Calculated properties

Crystal & Symmetry & System & expt. & Method & Result \\
\hline
NbNiSi & No. 129 & - & - & GGA-PBE & volume 15.5 Å³ per atom \\
cubic PbZrO3 & - & - & - & GGA-PBEsol & computed smallest direct gap 2.346 eV \\
WMo7Ir5Pt3 & No. 6 & - & - & MACE-MPA-0 (machine-learned potential) & formation energy -0.34 eV per atom \\
Al3PAs2 & I-4m2 & +2.25% uniaxial strain along [100], other dimensions held & - & PET-MAD-S 1.6+D3(BJ) (machine-learned potential) & energy relative to the unstrained cell 4.567 meV/atom; uniaxial stress, positive in tension 2.962 GPa \\
FeCoB2 & Pmn21 & -3% uniaxial strain along [010] & - & GGA-PBEsol & volume 7.6 Å³ per atom \\
InGa2Al2As5 & No. 160 & - & - & GGA-PBEsol & mean electron effective mass 0.04 electron masses \\
Ca2PCl & No. 156 & - & - & LDA & bulk modulus 43 GPa \\
K2OsF5Br & I4mm & - & - & HSE & net magnetic moment 0.22 μB per atom \\
Fe3Co2Pt & No. 74 & -0.5% biaxial strain in the (001) plane & - & GGA-PBE & lattice constant a 3.891 Å; lattice constant b 6.427 Å; lattice constant c 11.83 Å; density 10.79 g/cm³; mean distance to the nearest neighbour 2.467 Å; shortest distance from Co to its first shell of neighbours 2.419 Å \\
MgGeN2 & P3m1 & +1% biaxial strain in the (0001) plane & MgGeN2 (Pna21): band gap = 4.28 eV (film, optical transmittance) & PBE0 & computed smallest direct gap 2.025 eV \\
NbHg & No. 51 & on the lattice of NbRh & - & TPSS & density of states within about 0.2 eV of the Fermi level 0.739 states/eV per atom; mean Fermi velocity 3.688 10⁵ m/s \\
In2O & No. 224 & - & - & MACE-MPA-0 (machine-learned potential) & volume 22.2 Å³ per atom \\